Within DD-PBE0, chalcopyrite CuBS2 is found to have a computed largest spacing between adjacent energy levels near the Fermi level of 2.623 eV and a computed occupied-unoccupied gap of 2.623 eV. When CuBS2 (I-42d) is measured, the optical gap is 3.61 eV (at an unstated temperature, by diffuse reflectance, on a powder).
Within vdW-DF3-opt1, S_I (2-fold site) in a sheet of PdTeI2 (25% S-doped) is found to have a computed largest spacing between adjacent energy levels near the Fermi level of 0.471 eV and a computed occupied-unoccupied gap of 0.000 eV.
rhombohedral Ga4HgAs4Se [R3m] was studied in r2SCAN, where its computed largest spacing between adjacent energy levels near the Fermi level equals 0.483 eV and its computed occupied-unoccupied gap equals 0.483 eV.
A neutral O vacancy in AcOBr [P4/nmm] (24-atom cell) was studied in mTASK, where its computed largest spacing between adjacent energy levels near the Fermi level equals 4.095 eV and its computed occupied-unoccupied gap equals 2.307 eV.
trigonal Bi2Sb4Se3Te6 [P3m1] was studied in HSE06+D3(BJ), where its computed largest spacing between adjacent energy levels near the Fermi level equals 0.401 eV and its computed occupied-unoccupied gap equals 0.401 eV.
A neutral Al vacancy in Ga3AlN4 [I-42m] (32-atom cell) was studied in HSE06 (remark: doubtful: the moment doesn't fit the electron count, so bands are partly filled on this k-mesh), where its computed largest spacing between adjacent energy levels near the Fermi level equals 2.110 eV, its computed occupied-unoccupied gap equals 0.000 eV, its net spin magnetisation per cell equals 0.500 μB and its maximum atom-resolved spin moment equals 0.097 μB. In the lab, Al0.25Ga0.75N (alloy, amorphous) shows an optical gap of 4.1 eV (film, from transmission cutoff near 300 nm, UV-visible transmission).
Va_Al^{0} (site 1 of 2) in monoclinic ordered Ga0.4Al0.6As [C2] (40 atoms per supercell) was studied in HSE06, where its computed largest spacing between adjacent energy levels near the Fermi level equals 1.195 eV, its computed occupied-unoccupied gap equals 0.423 eV, its net spin magnetisation per cell equals 3 μB and its maximum atom-resolved spin moment equals 0.331 μB.
N substituting for O in SrZnO2 [P3121] (1 in 18) was studied in DD-RSH-CAM (remark: doubtful), where its computed largest spacing between adjacent energy levels near the Fermi level equals 4.092 eV. In the lab, SrZnO2 (Pnma) shows a band gap of 3.95 eV (nanostructure, optical absorption edge).
Va_O^{0} in tetragonal CsO4Br [I4_1/amd] (24 atoms per supercell) was studied in HSE06, where its computed largest spacing between adjacent energy levels near the Fermi level equals 5.053 eV and its computed occupied-unoccupied gap equals 5.053 eV.
Within HSE06, Hf_Ca in monoclinic WCaO4 [C2/c] (1 in every 4 substituted) is found to have a computed largest spacing between adjacent energy levels near the Fermi level of 2.938 eV, a computed occupied-unoccupied gap of 0.444 eV, a net spin magnetisation per cell of 2 μB and a maximum atom-resolved spin moment of 0.794 μB.
Within r²SCANh, a vanadium dopant on a hafnium site (site 2 of 3) in monoclinic ordered Hf0.75Zr0.25S1.75Se0.25 [Pm] (1 in every 6 substituted) (remark: doubtful: the moment doesn't fit the electron count, so bands are partly filled on this k-mesh) is found to have a computed largest spacing between adjacent energy levels near the Fermi level of 0.310 eV, a computed occupied-unoccupied gap of 0.000 eV, a net spin magnetisation per cell of 1.25 μB and a maximum atom-resolved spin moment of 1.392 μB.
Within PBEsol, double perovskite PtCoLa2O6 (remark: doubtful) is found to have a computed largest spacing between adjacent energy levels near the Fermi level of 0.310 eV.
Ta_Ca in orthorhombic ZrCaO3 (25% Ta-doped) was studied in HISS, where its computed largest spacing between adjacent energy levels near the Fermi level equals 3.458 eV, its computed occupied-unoccupied gap equals 1.478 eV, its net spin magnetisation per cell equals 1 μB and its maximum atom-resolved spin moment equals 0.428 μB.
Within HSE06, Va_B^{0} (next to 2 As and 2 P) in orthorhombic B4P2AsSb [Pmm2] (32 atoms per supercell) (remark: doubtful) is found to have a computed largest spacing between adjacent energy levels near the Fermi level of 0.761 eV, a net spin magnetisation per cell of 0.250 μB and a maximum atom-resolved spin moment of 0.046 μB.
ilmenite SnCdO3 was studied in RS-DDH, where its computed largest spacing between adjacent energy levels near the Fermi level equals 3.338 eV and its computed occupied-unoccupied gap equals 3.338 eV. Experimentally, SnCdO3 (R-3) has a band gap of 3.07 eV (ilmenite).
Va_B^{0} in tetragonal YLiB4H16 [P-42m] (44 atoms per supercell) was studied in r²SCAN+rVV10, where its computed largest spacing between adjacent energy levels near the Fermi level equals 4.190 eV and its computed occupied-unoccupied gap equals 1.137 eV.